Within r²SCAN+D4, AsN3S20Cl4 [Pm] is found to have a mean atomic volume of 28 Å³/atom.
Mg4Bi3 [P63/mmc] was studied in DFT-PBE, where its mean atomic volume equals 29 Å³/atom.
Ti2LuKO6 [R-3] was studied in r²SCAN+U, where its mean atomic volume equals 13 Å³/atom.
When NiS (P63/mmc) is measured, the volume is 13.71 Å³/atom (300 K, diffraction). Within r²SCAN+rVV10, α-NiS is found to have a mean atomic volume of 14 Å³/atom.
When BN (F-43m) is measured, the volume is 5.91 Å³/atom (diffraction). Within DFT (r2SCAN), BN [Fmm2] is found to have a mean atomic volume of 9 Å³/atom.
CaRb2SiS4 [I-42m] was studied in r²SCAN+rVV10, where its mean atomic volume equals 26 Å³/atom.
Within DFT-PBE, AlNaCs2Sb2 [Ibam] is found to have a mean atomic volume of 38 Å³/atom.
RhCr [P4/mmm] was studied in DFT (r2SCAN), where its mean atomic volume equals 14 Å³/atom.
Within r²SCAN+rVV10, Hf3TeSe2S3 [Cc] is found to have a mean atomic volume of 26 Å³/atom.
cubic Rh2NiO4 was studied in DFT-PBE, where its mean atomic volume equals 11 Å³/atom.
Within DFT (r2SCAN), cubic Laves phase Ir2Sr is found to have a mean atomic volume of 19 Å³/atom.
Hf2ZrO3 [P-62m] (no spin) was studied in DFT (r2SCAN), where its mean atomic volume equals 13 Å³/atom.